DFT results

When rhombohedral Ga2AlBP4 (R3m) (on the lattice of Ga2AlBAs4) is calculated with GGA-PBEsol, the lowest optical phonon at the zone centre (negative if imaginary) is 69.80 cm⁻¹.

When tetragonal BaPb3O4 (I4mm) (+1.5% uniaxial strain along [100]) is calculated with SevenNet-0 (machine-learned potential), the energy relative to the unstrained cell is 1.226 meV/atom and the uniaxial stress, positive in tension is 1.230 GPa.

We ran PET-OMat-S+D3(BJ) (machine-learned potential) on orthorhombic Ba2Mg2SeS3 (Pmm2) (+2% uniaxial strain along [001]) and found that its volume is 26.0 Å³ per atom.

When Y2AsO2 (I4/mmm) is calculated with SCAN+rVV10, the density of states within about 0.2 eV of the Fermi level is 0.148 states/eV per atom.

In the lab, unstrained LiZnAs (F-43m) shows a band gap of 1.51 eV (300 K, optical absorption edge). We ran TASK on half-Heusler LiZnAs (+2% uniaxial strain along [110]) and found that its theoretical band gap is 1.81 eV.

When Zr2As (P4/nmm) is calculated with r²SCAN, the density of states within about 0.4 eV of the Fermi level is 0.560 states/eV per atom.

We ran mBEEF on trigonal Ni2AuSn2 (P3m1) (at 6 GPa) and found that its volume is 15.9 Å³ per atom.

We ran r²SCAN on La2Co3AgSi4 (C222) (remark: doubtful: the cell and its end members may not have kept one structure) and found that its energy of mixing from LaAg2Si2 and LaCo2Si2 in the I4/mmm structure is 42.48 meV/atom.

We ran HSE12s on tetragonal EuTi2Ir2 (I4/mmm) and found that its net magnetic moment is 1.47 μB per atom.

When tetragonal AlNbO4 (I-4m2) (started as I-4m2) is calculated with r²SCAN, the lattice constant a is 3.806 Å, the lattice constant c is 9.460 Å, the density is 4.457 g/cm³, the mean distance to the nearest neighbour is 1.925 Å and the shortest distance from Al to another atom is 1.906 Å.

When tetragonal InGa2Bi3 (I-4m2) is calculated with PET-OMAD-S (machine-learned potential) (remark: without LO-TO splitting), the highest zone-center phonon frequency is 174 cm⁻¹.

We ran r²SCAN on HfRuNiAl (F-43m) (remark: without LO-TO splitting) and found that its highest zone-center phonon frequency is 286 cm⁻¹.

When trigonal Ga3PSb2 (P3m1) (+3% shear strain between [0001] and [11-20]) is calculated with optB86b-vdW, the density of states within about 0.2 eV of the Fermi level is 0.050 states/eV per atom.

We ran PET-OMat-S (machine-learned potential) on Cd3Zn2Te5 (I-4m2) and found that its elastic constant C44 is 22.16 GPa, its Poisson's ratio (Hill average) is 0.313, its longitudinal speed of sound in a polycrystal is 3.261 km/s, its transverse speed of sound in a polycrystal is 1.703 km/s and its elastic Debye temperature is 175.9 K.

We ran GGA-PBEsol on Ta3VPd4 (I4mm) and found that its volume is 15.6 Å³ per atom.

When trigonal TlGeSbBr6 (P312) is calculated with r²SCAN, the formation energy is -0.82 eV per atom.

When tetragonal CsMgH2F (P4/mmm) is calculated with GGA-PBEsol (remark: without LO-TO splitting), the highest zone-center phonon frequency is 890 cm⁻¹.

When monoclinic RbAgInF6 (C2) is calculated with LDA, the volume is 17.6 Å³ per atom.

When tetragonal LiBeSb (P4/nmm) is calculated with r²SCAN, the formation energy is -0.02 eV per atom.

We ran r2SCAN+D3(BJ) on monoclinic LuBrI2 (P2_1/m) (-0.75% biaxial strain in the (010) plane) and found that its energy relative to the unstrained cell is 0.265 meV/atom and its mean in-plane stress, positive in tension is -0.158 GPa.

We ran HSE06+D3 on AlGaSeS (Pm) and found that its mean distance from Ga to its 4 nearest neighbours is 2.444 Å and its mean distance from Al to its 4 nearest neighbours is 2.388 Å.

We ran r2SCAN+D3(BJ) on KRb3SeSO6 (P3m1) (remark: doubtful: the cell and its end members may not have kept one structure) and found that its energy of mixing from K4SeSO6 and Rb4SeSO6 in the P3m1 structure is -14.46 meV/atom.

When monoclinic LiO (C2/m) (-3.6% uniaxial strain along [010]) is calculated with SCAN, the energy relative to the unstrained cell is 3.514 meV/atom and the uniaxial stress, positive in tension is -3.348 GPa.

We ran HSE on orthorhombic BaSr3Co2Pd2N2 (Fmmm) (+1% biaxial strain in the (010) plane, other dimensions held) and found that its density of states within about 0.2 eV of the Fermi level is 0.313 states/eV per atom, its energy relative to the unstrained cell is 2.724 meV/atom and its mean in-plane stress, positive in tension is 2.053 GPa.

We ran r²SCAN on tetragonal Cs2SrF4 (I4/mmm) (at 1 GPa) and found that its lowest optical phonon at the zone centre (negative if imaginary) is 38.61 cm⁻¹.

We ran r²SCAN on orthorhombic Na2CdPbS2Se2 (Fmm2) (remark: without LO-TO splitting) and found that its highest zone-center phonon frequency is 288 cm⁻¹.

When rhombohedral Al5P3BiSb (R3m) (+5.4% shear strain between [1-100] and [0001]) is calculated with LDA, the density of states within about 0.2 eV of the Fermi level is 0.081 states/eV per atom, the energy relative to the unstrained cell is 6.420 meV/atom and the shear stress is 1.575 GPa.

When trigonal Hf2SnSSe5 (P3m1) is calculated with r2SCAN+D3(BJ), the volume is 25.1 Å³ per atom.

We ran r2SCAN+SOC on MgZnAl (Imma) and found that its formation energy is -0.06 eV per atom.

We ran GGA-PBEsol on monoclinic Mg3Zn2S2SeTe2 (Cm) and found that its formation energy is -0.87 eV per atom.

We ran GGA-PBEsol on rhombohedral Al5As3P2 (R3m) and found that its volume is 21.9 Å³ per atom.

We ran r²SCAN on wolframite-type MgWO4 (P2/c) (+1.6% biaxial strain in the (001) plane) and found that its longest distance from Mg to its first shell of neighbours is 2.214 Å and its strain normal to the (001) plane is -1.044 %.